Ag2Cl4KNa (Pmmm) | r²SCAN | volume 23 Å³/atom
franklinite (ZFO) | r2SCAN+U | volume 11 Å³/atom; vs experiment: volume = 10.74 Å³/atom (diffraction)